First-principles data

DFT-LDA gives In2S2Se (space group P-3m1) a density of electronic states g(E) within roughly 0.2 eV on either side of the Fermi level of 0.420 states/eV per atom.
DFT (PBE) predicts that CoAl (space group C2/m) has a density of electronic states g(E) within roughly 0.2 eV on either side of the Fermi level of 1.001 states/eV per atom, a spin polarisation in the vicinity of the Fermi level of -33.60 % and a largest on-site spin moment of 0.727 Bohr magnetons.
revPBE+SOC gives alpha-Ti (space group P63/mmc) a density of electronic states g(E) within roughly 0.2 eV on either side of the Fermi level of 1.028 states/eV per atom.
DFT (PBEsol) predicts that TiSi (space group Cmmm) has a density of electronic states g(E) within roughly 0.2 eV on either side of the Fermi level of 0.541 states/eV per atom and an average v_F of 4.393 10⁵ m/s.
DFT (PBEsol) predicts that VTiHfN3 (space group P3m1) (remark: doubtful) has a density of electronic states g(E) within roughly 0.2 eV on either side of the Fermi level of 0.502 states/eV per atom.
r2SCAN meta-GGA gives Pt6RhIr (space group P-6m2) (-2.4% biaxial strain in the (0001) plane) a density of electronic states g(E) within roughly 0.2 eV on either side of the Fermi level of 1.484 states/eV per atom, an E_strain of 29.18 meV atom⁻¹ and a mean in-plane normal stress in the tension-positive convention of -14.35 GPa.
r2SCAN+D3(BJ) predicts that In3PSb2 (space group I4/mmm) has a density of electronic states g(E) within roughly 0.2 eV on either side of the Fermi level of 0.567 states/eV per atom.
RPBE gives BaNbSb2 (space group I4/mmm) (remark: doubtful) a density of electronic states g(E) within roughly 0.2 eV on either side of the Fermi level of 0.565 states/eV per atom.
DFT (PBE) gives ReRu (space group R-3m) a density of electronic states g(E) within roughly 0.2 eV on either side of the Fermi level of 1.014 states/eV per atom and a relative energy E_rel (reference: P-3m1 structure) of 84.22 meV atom⁻¹.
DFT (PBEsol) gives VTaBe2C2 (space group P-6m2) (+1.5% biaxial strain in the (10-10) plane) a density of electronic states g(E) within roughly 0.2 eV on either side of the Fermi level of 0.493 states/eV per atom, an E_strain of 5.440 meV atom⁻¹ and a mean in-plane normal stress in the tension-positive convention of 7.222 GPa.
r2SCAN meta-GGA gives ScAu2 (space group I4/mmm) a density of electronic states g(E) within roughly 0.2 eV on either side of the Fermi level of 0.340 states/eV per atom and an average v_F of 6.059 10⁵ m/s.
DFT (PBEsol) gives VNb2Ti2N5 (space group I4mm) a density of electronic states g(E) within roughly 0.2 eV on either side of the Fermi level of 0.512 states/eV per atom.
DFT (PBEsol) gives PtFeMn (space group P3m1) (remark: not the ground state; doubtful) a density of electronic states g(E) within roughly 0.2 eV on either side of the Fermi level of 1.009 states/eV per atom.
DFT (PBEsol) predicts that awaruite (FeNi3) has a density of electronic states g(E) within roughly 0.2 eV on either side of the Fermi level of 0.748 states/eV per atom, a spin polarisation in the vicinity of the Fermi level of -59.90 %, a largest on-site spin moment of 2.832 Bohr magnetons and a relative energy E_rel (reference: P2/m structure) of -49.36 meV atom⁻¹. In experiments on FeNi3 (Pm-3m), the ordered moment is 3.1 μB (single crystal, for Fe, 300 K, atomically ordered, neutron scattering).
DFT (PBEsol) predicts that MnN (space group P63mc) has a density of electronic states g(E) within roughly 0.2 eV on either side of the Fermi level of 0.790 states/eV per atom, an average v_F of 2.779 10⁵ m/s, a spin polarisation in the vicinity of the Fermi level of -41.57 % and a largest on-site spin moment of 1.081 Bohr magnetons. In experiments on MnN (theta-MnN, tetragonally distorted NaCl type, I4/mmm), the ordered moment is 3.3 μB (for Mn, 300 K, neutron powder diffraction).
DFT-LDA gives ordered PbHgSe0.5Te1.5 (space group Pm) (on the lattice of Cd2Hg2SeTe3) (remark: doubtful) a density of electronic states g(E) within roughly 0.2 eV on either side of the Fermi level of 0.098 states/eV per atom.